Simulation summary

BaMgZnBi2 (space group Pnma) by r2SCAN+D3 -> computed band gap 0.41 eV
NaLuTe2 (space group R-3m) by HSE06 with spin-orbit coupling -> computed band gap 1.53 eV
Zn$_2$Fe$_3$MoO$_8$ (space group Cm) by HSE06 -> computed band gap 1.44 eV
Li$_7$VN$_4$ (space group I$\bar{4}$2m) by HSE06 -> computed band gap 3.94 eV
HgWO$_4$ (space group P$\bar{4}$2$_1$m) by r2SCANh -> computed band gap 2.42 eV
Sr$_3$Sc$_2$O$_5$Br$_2$ (space group I4/mmm) by HSE06 -> computed band gap 5.80 eV
ThNi$_8$Si$_4$B (space group I4/mcm) by r2SCAN -> computed band gap 0.00 eV
V3Si4O10F2 (space group C2/m) by r2SCAN+rVV10 -> computed band gap 2.03 eV
K2AlF5 (space group P4/mmm) by r2SCAN+rVV10 -> computed band gap 7.37 eV
KLaSiS4 (space group P21) by HSE06 -> computed band gap 3.74 eV
romarchite (SnO) by r2SCAN+U -> computed band gap 0.37 eV [measured: band gap = 0.7 eV (indirect, approximate)]
NaMn$_4$HTe$_4$ (space group I$\bar{4}$) by r2SCAN -> computed band gap 0.57 eV
BiSb (space group Imm2) by HSE06 -> computed band gap 0.00 eV
RbScSe2 (space group R-3m) by HSE06 -> computed band gap 2.29 eV
NaInSe$_2$ (space group R$\bar{3}$m) by HSE06 -> computed band gap 1.84 eV
K$_4$TeO$_5$ (space group I4) by DD-RSH-CAM with spin-orbit coupling -> computed band gap 6.11 eV
PCl$_6$ (space group P$\bar{1}$) by r2SCAN+D4 -> computed band gap 2.60 eV
CsK$_2$Au$_3$S$_3$ (space group Cmcm) by HSE06 -> computed band gap 2.90 eV
HoBS$_3$ (space group P6$_3$/m) by r2SCAN+rVV10 (remark: 4f levels left out) -> computed band gap 2.28 eV
SbSeI (space group Pnma) by DD-RSH-CAM with spin-orbit coupling -> computed band gap 1.93 eV [measured: band gap = 1.66 eV (indirect)]
RbHg$_5$Cl$_{11}$ (space group C2/m) by r2SCAN+D3 -> computed band gap 3.09 eV
Rb$_2$BaI$_4$ (space group I$\bar{4}$2d) by HSE06 -> computed band gap 4.86 eV
BN (space group Imm2) by HSE06 -> computed band gap 2.87 eV [measured: BN (hexagonal, P63/mmc): band gap = 5.97 eV (bulk)]
hexagonal Y$_2$O$_2$S (space group P$\bar{3}$m1) by an optimally tuned hybrid with spin-orbit coupling -> computed band gap 4.92 eV [measured: band gap = 4.8 eV]